First-principles data

1. B$_{5}$AsN$_{4}$ [P$\bar{3}$m1, trigonal]: r2SCAN+rVV10 E$_{form}$ -0.80 eV atom⁻¹
2. Zn$_{2}$Ti$_{3}$O$_{8}$ [Cmce, orthorhombic]: r2SCAN shear modulus 51 GPa, modulus of elasticity 136 GPa
3. YZrAsS5 [P21]: r2SCAN+rVV10 energy relative to the most stable decomposition products 88 meV/atom, E$_{coh}$ 5.02 eV atom⁻¹
4. HfTi$_{2}$Mn$_{2}$H$_{2}$ [I4/mmm, tetragonal], double counting: fixed, bands: r2scan, kelvin: 600: r2SCAN+DMFT at 600 K with a fixed double counting, paramagnetic DMFT bandgap E$_{g}$ in the PM phase 0.0 eV, DMFT mass enhancement 1.38, DMFT electronic specific heat coefficient per formula unit 16.4 mJ/(mol K²), largest PM-state long-lived site magnetic moment along one axis calculated with DMFT 0.47 μ_B, max. local √⟨m_z²⟩ (DMFT) 1.88 μ_B
5. Al$_{2}$Ge$_{3}$N$_{4}$ [P2$_{1}$/m, monoclinic]: r2SCAN E$_{form}$ -0.66 eV atom⁻¹
6. ZrNb$_{2}$O$_{5}$ [C2/m, monoclinic]: r2SCAN total magnetic moment per atom 0.00 Bohr magnetons per atom
7. orthorhombic YTiO$_{3}$: r2SCAN+U volume 11.6 Å³/atom [observed: volume = 11.55 Å³/atom (293 K, diffraction)]
8. ZrMoN$_{2}$(112) [Pnma, orthorhombic]: r2SCAN work function 4.06 eV
9. Pd$_{3}$B$_{7}$O$_{13}$Br [R3, rhombohedral]: r2SCAN volume 9.6 Å³/atom
10. Ga2RuOS2 [P21]: r2SCAN+rVV10 theoretical minimum direct band gap 1.12 eV
11. Al2MoO6 [P-31m]: r2SCAN volume 9.3 Å³/atom
12. BaSO$_{4}$ [P6$_{2}$22, hexagonal], compare: structure: PBEsol band gap calculated with the PBEsol functional 5.49 eV
13. Ca$_{3}$CSe [Imm2, orthorhombic]: r2SCAN volume 27.2 Å³/atom
14. NdNi2SbO6 [C2/m]: r2SCAN+U+rVV10 E$_{form}$ -2.00 eV atom⁻¹
15. MgHfVN3 [C2/m]: r2SCAN maximum atomic magnetic moment μ$_{max}$ 1.28 μ_B, spontaneous magnetization 0.00 T, absolute DOS spin polarization at E$_{F}$ 0.00 %
16. AlBO$_{3}$ [C2/c, monoclinic]: r2SCAN theoretical minimum direct band gap 7.72 eV
17. SrIn$_{2}$O$_{4}$ [Cmcm, orthorhombic]: r2SCAN theoretical electronic band gap 2.16 eV [observed: SrIn2O4 (orthorhombic, Pnma): band gap = 3.8 eV (powder, UV-vis diffuse reflectance)]
18. La3Fe4Sn13 [Pm-3n]: r2SCAN density 7.69 g/cm3, energy relative to the most stable decomposition products 128 meV/atom, E$_{coh}$ 3.85 eV atom⁻¹, Fermi-level density of states 0.44 per eV per atom
19. VBO$_{4}$ [I$\bar{4}$, tetragonal]: HSE06 Young's modulus calculated with HSE06 56 GPa, shear modulus 26 GPa, K$_{0}$ 22 GPa, lowest shear modulus over all planes and directions 14.7 GPa
20. In2Sn2O5 [P21/c]: r2SCAN+rVV10 volume 16.2 Å³/atom
21. (ClO2F)(ClOF3) [Pnma]: r2SCAN+rVV10 E$_{form}$ -0.46 eV atom⁻¹
22. ThOs$_{4}$B$_{4}$ [P4$_{2}$/n, tetragonal]: r2SCAN density 14.91 g/cm3, energy relative to the most stable decomposition products -47 meV/atom, E$_{coh}$ 7.50 eV atom⁻¹, Fermi-level density of states 0.05 per eV per atom
23. TiCrMnC(110) [P4/nmm, tetragonal]: r2SCAN E$_{surf}$ 1.81 J/m²
24. CaC2 [P42/mnm]: r2SCAN volume 14.3 Å³/atom [observed: CaC2 (P-1): volume = 16.32 Å³/atom (diffraction)]
25. Y$_{2}$Fe$_{3}$RhGe$_{4}$ [P$\bar{4}$m2, tetragonal]: r2SCAN density 7.21 g/cm3, energy relative to the most stable decomposition products 39 meV/atom, E$_{coh}$ 4.88 eV atom⁻¹, Fermi-level density of states 0.49 per eV per atom
26. Be$_{2}$SiO$_{4}$ [Pmn2$_{1}$, orthorhombic]: HSE06 theoretical electronic band gap 8.12 eV [observed: Be2SiO4 (R-3): band gap = 8.5 eV (single crystal, 300 K, estimate from VUV reflection and luminescence excitation spectra)]
27. CoWO3(SeO4) [Pmn2_1]: r2SCAN+U+rVV10 total magnetic moment per atom 0.00 Bohr magnetons per atom
28. PtHfIrO$_{6}$ [Pm, monoclinic]: r2SCAN E$_{form}$ -1.72 eV atom⁻¹
29. Bi$_{2}$SbTe$_{5}$ [C2/m, monoclinic]: r2SCAN+rVV10 density 7.12 g/cm3, energy relative to the most stable decomposition products 16 meV/atom, E$_{coh}$ 2.74 eV atom⁻¹, Fermi-level density of states 0.04 per eV per atom
30. Na$_{2}$Cu$_{3}$O$_{4}$ [Pnma, orthorhombic]: r2SCAN (remark: the magnetic order is undecided) maximum atomic magnetic moment μ$_{max}$ 0.54 μ_B, spontaneous magnetization 0.11 T, absolute DOS spin polarization at E$_{F}$ 71 %, lowest energy among non-FM spin configurations, referenced to FM 1 meV per magnetic atom
31. SrTiNb$_{2}$N$_{5}$ [C2/m, monoclinic]: r2SCAN E$_{form}$ -1.37 eV atom⁻¹
32. GdHBr [R$\bar{3}$m, rhombohedral]: r2SCAN+rVV10 E$_{form}$ -1.41 eV atom⁻¹